First-principles data

a (110)-oriented orthorhombic Ni4SiTb surface in #65 was studied in RPBE, where its C adsorption energy (RPBE) equals 1.65 eV, its O adsorption energy (RPBE) equals -1.92 eV and its carbon adsorption energy minus oxygen adsorption energy calculated with the RPBE functional equals 3.57 eV.
Within r2SCAN, Sr2NiNbO6 in I4/m is found to have a ρ_calc of 5.86 g/cm³, a decomposition energy (negative if stable) of 3 meV per atom, an atomisation energy per atom of 5.86 eV atom⁻¹ and a DOS at the Fermi level of 0.10 per eV per atom.
Within r2SCAN+rVV10, tetragonal HgRe2Ti4 in #129 is found to have a magnetic moment of 0.29 μ_B/atom.
rhombohedral Al3GaO6 in #146 (ion: Cu, by: interstitial) was studied in the learned potential PET-MAD (on structures that it relaxed and DFT didn't), where its Cu interstitial migration barrier (MLIP) equals 0.99 eV and its MLFF-predicted migration energy Em for 3D diffusion of Cu_i equals 2.84 eV.
Within r2SCAN, tetragonal GaPdPt2 in #123 is found to have a magnetic moment of 0.00 μ_B/atom.
Within HSE06, cubic GeN12Si10 in #217 is found to have a calculated minimum direct band gap of 5.25 eV.
Within HSE06+D3, rhombohedral Ga2SSe in #160 is found to have a calculated band-gap energy of 1.91 eV.
ThPt in Cmcm was studied in r2SCAN, where its ρ_calc equals 14.37 g/cm³, its decomposition energy (negative if stable) equals -135 meV per atom, its atomisation energy per atom equals 7.12 eV atom⁻¹ and its DOS at the Fermi level equals 0.61 per eV per atom.
Within HSE06, rhombohedral F3InSn in #148 is found to have a calculated band-gap energy of 3.31 eV.
monoclinic AsSiU in #11 was studied in r2SCAN, where its calculated band-gap energy equals 0.00 eV.
WSe2: monolayer WSe2 with 2 O added and 1 Se removed, structure 94c1af was studied in r2SCAN, where its energy change from the start equals 0.28 eV.
orthorhombic HfS3Zn in #62 was studied in r2SCAN, where its magnetic moment equals 0.00 μ_B/atom.
Within r2SCAN, the (211) surface of Mo5SiSb2 in I4/mcm is found to have a surface energy γ of 1.13 J/m².
Within r2SCAN+rVV10, a (10-11)-oriented hexagonal BaPt2 surface in #191 is found to have a work function of 3.76 eV.
Si doped with 3×10¹⁴ cm⁻³ B under −0.55% strain was studied in VASP (PBEsol), where its Eb equals 36.0 meV, its r.m.s. radius equals 2.99 nm and its carrier freezeout temperature (Tfo) equals 59.5 K.
Within r2SCAN+rVV10, monoclinic S4TiV in #12 is found to have a ρ_calc of 3.41 g/cm³, a decomposition energy (negative if stable) of 34 meV per atom, an atomisation energy per atom of 4.95 eV atom⁻¹ and a DOS at the Fermi level of 0.30 per eV per atom.
a (111)-oriented tetragonal GaNiPt2 surface in #123 (ISPIN = 1) was studied in r2SCAN, where its work function equals 4.97 eV.
a (100)-oriented orthorhombic B2ReY surface in #62 was studied in r2SCAN+rVV10, where its work function equals 2.80 eV.
tetragonal La2Sb in #139 was studied in PBE, where its volume per atom equals 32.9 Å³ per atom. When it is measured, the volume is 32.32 Å³/atom (diffraction).
Within HSE06, BiCdO2Br in Cmcm is found to have a calculated band-gap energy of 2.89 eV. Experimentally, BiCdO2Br (alloy, I4/mmm) has a band gap of 2.76 eV (nanostructure, diffuse reflectance).
Within r2SCAN, LiAlSi2O6 in C2/c is found to have a magnetic moment of 0.00 μ_B/atom.
monoclinic B2BaH2O5 in #13 was studied in r2SCAN, where its volume per atom equals 9.9 Å³ per atom. In the lab, B2BaH2O5 (P2/c) shows a volume of 9.91 Å³/atom (293 K, diffraction).
Within PBEsol, tetragonal Ba2O6TaY is found to have a volume per atom of 14.8 Å³ per atom.
A hydrogen interstitial (H_i) in monoclinic Cs2S3Si in #12 was studied in the study of a defect (r2SCAN+rVV10, against HSE06's band edges), where its defect formation energy (DFE) with EF at the center of the band gap, under defect-favoring growth conditions equals 1.51 eV.